Computed values

SG4 gives wurtzite AlAs [P63mc] (-1.2% uniaxial strain along [0001]) a mean atomic volume of 23 A^3/atom. Experiment gives unstrained AlAs (F-43m) a volume of 22.67 Å³/atom (diffraction).